First-principles data

ZrTiO4 [Cmmm], +0.5% biaxial strain in the (001) plane by PET-OMAD-S+D3(BJ) (machine-learned potential) → energy relative to the unstrained cell 0.609 meV/atom, mean in-plane stress, positive in tension 1.726 GPa
W2Re2S7Se [P3m1] by PBE+D3(BJ) → density of states within about 0.4 eV of the Fermi level 0.387 states/eV per atom
ZrHfSe₄ [No. 123], at the lattice parameters of ZrVSe₄ by DFT-PBE (remark: doubtful) → density of states within about 0.2 eV of the Fermi level 0.362 states/eV per atom
Mo₂S₃Se [No. 156] by HSE06@PBE → computed band gap 1.2 eV [measured: Mo2S3Se (alloy, P63/mmc): optical gap = 1.79 eV (1 layer, photoluminescence)]
NbWSi₂ [No. 47], at p = 3 GPa by DFT (LDA) → volume 14 Å³ per atom
Ga₂PSb [No. 123], at the lattice parameters of In₂PSb by WC → density of states within about 0.2 eV of the Fermi level 0.670 states/eV per atom, mean Fermi velocity 7.129 10⁵ m/s
Ru₂WVO₈ [No. 65] by DFT (r2SCAN) → volume 10 Å³ per atom
Ag₃Cu₃In₂ [No. 25] by PET-OMat-S (machine-learned potential) → shear modulus (Hill average) 32.04 GPa, Young's modulus (Hill average) 85.60 GPa, Poisson's ratio (Hill average) 0.336, longitudinal speed of sound in a polycrystal 3.744 km/s, transverse speed of sound in a polycrystal 1.861 km/s, elastic Debye temperature 243.3 K
PbMgSe₂ [No. 187], at the lattice parameters of PbCdSe₂ by PBE+D3(BJ) → mean distance to the nearest neighbour 2.671 Å, mean distance from the Mg site to its 3 nearest neighbours 2.522 Å
Li₈HfO₆ [No. 148] by LAK → computed smallest direct gap 6.538 eV
antifluorite Mg2Sn [Fm-3m] by DFT-PBEsol → volume 26 Å³ per atom [measured: volume = 25.80 Å³/atom (diffraction)]
CaMg₃H₈ [No. 71], at p = 1.5 GPa by GLLB-SC → hole mass (harmonic mean over directions) 1.093 m_e
Nb₂AsP [No. 7], (001) in-plane biaxial strain of -3% by DFT-PBEsol → longest distance from As to its first shell of neighbours 2.583 Å, strain normal to the (001) plane 3.256 %
Cd₂Si₂As₃Br₃ [No. 8] by rev-vdW-DF2 → energy of formation -0.3 eV per atom
Fe₄Ni [No. 69], ε_biax = +2% in the (001) plane, all other strains zero by DFT-PBEsol → mean distance to the nearest neighbour 2.429 Å, shortest distance from Ni to its first shell of neighbours 2.424 Å, longest distance from Ni to its first shell of neighbours 2.461 Å
B3AsSb2 [P3m1] by PET-OMAD-S+D3(BJ) (machine-learned potential) → volume 16 Å³ per atom
SrZrGaSb [No. 38] by RPBE (remark: doubtful: it includes the strain energy of another functional's geometry) → energy of formation -0.4 eV per atom
NaLaZr₂O₆ [No. 225] by rSCAN → energy of formation -3.4 eV per atom
HfTiO₄ [No. 47], under uniaxial strain of -2.4% in the [100] direction by CHGNet 0.3.0 (machine-learned potential) → energy relative to the unstrained cell 6.823 meV/atom, uniaxial stress, positive in tension -7.631 GPa
GaVO₄ [No. 113] by DFT-PBEsol → mean electron mass 1.02 electron masses
Li₂PtO₂ [No. 71], at the lattice parameters of Li₂NiO₂ by DFT-PBEsol → elastic Debye temperature 390.1 K
Sc₂AuAlGe₂ [No. 25] by DFT-PBEsol → lattice constant a 3.208 Å, lattice constant b 4.364 Å, lattice constant c 7.542 Å, density 7.220 g/cm³, mean distance to the nearest neighbour 2.647 Å
TiSiO₄ [No. 164], at the lattice parameters of HfSiO₄ by PBE0 → computed band gap 4.7 eV
SnGe7 [Cm] by TPSS → density of states within about 0.2 eV of the Fermi level 0.036 states/eV per atom
W3Ti2Si4 [C2/m] by DFT-PBE (remark: doubtful: it includes the strain energy of another functional's geometry) → energy of formation -0.2 eV per atom
Sr₂ZrPbO₆ [No. 123] by DFT-PBE → volume 15 Å³ per atom
Sb₂SeTe₂, sheet by DFT (r2SCAN) (remark: without LO-TO splitting) → top optical phonon 185 cm⁻¹
PdAuSn₈ [No. 21], (010) in-plane biaxial strain of -0.8% by rSCAN (remark: doubtful) → energy relative to the unstrained cell 0.931 meV/atom
TiNiGe2 [Pmn21], -0.75% uniaxial strain along [100] by DFT-PBEsol → lattice constant a 3.843 Å, lattice constant b 5.795 Å, lattice constant c 5.136 Å, density 7.310 g/cm³, mean distance to the nearest neighbour 2.438 Å, shortest distance from Ti to its first shell of neighbours 2.550 Å
CoCu₃ [No. 47] by DFT (LDA) → density of states within about 0.2 eV of the Fermi level 0.838 states/eV per atom, mean Fermi velocity 3.034 10⁵ m/s, spin polarisation near the Fermi level -59.88 %, largest spin moment on one atom 1.337 μB
CdBe₄S₅ [No. 160] by DFT-PBEsol → energy of formation -0.9 eV per atom
Sn₃SSeTe [No. 156] by DFT-PBEsol → energy of formation -0.4 eV per atom